Computed values

| Formula | Space group | Method | Volume per atom [Å³ per atom] | measured |
|---|---|---|---|---|
| Ca4SnPbO8 | P2/m | GGA-PBE | 13.9 | - |
| Y2ScIn3AlGaN8 | Cm | PET-OMAD-S (machine-learned potential) | 11.9 | - |
| ScAuSi | P-62m | vdW-DF2 | 19.1 | ScAuSi (P-6m2): volume = 17.42 Å³/atom (diffraction) |
| platinum(IV) fluoride | Fdd2 | PET-OMat-S+D3(BJ) (machine-learned potential) | 13.0 | volume = 12.71 Å³/atom (293 K, diffraction) |
| MgScAlO4 | R3m | MACE-MPA-0 (machine-learned potential) | 11.1 | - |
| carbon | R-3m | rev-vdW-DF2 | 9.0 | C (Fd-3m): volume = 5.67 Å³/atom (323 K, diffraction) |
| VSnS2Se2 | C2/m | PBE+D3(BJ) | 21.3 | - |
| Li2SbNbO6 | R3 | GGA-PBE | 10.7 | - |
| cubic calcium tin oxide | - | rigid-ion Morse (force field) | 12.9 | volume = 12.28 Å³/atom (diffraction) |
| ilmenite-type potassium metaantimonate | - | DFT-LDA | 15.1 | volume = 15.11 Å³/atom (diffraction) |
| Co5Pt | P2/m | MEAM (force field) | 12.1 | - |
| SnSi2Ge3 | I-4m2 | GGA-PBE | 24.4 | - |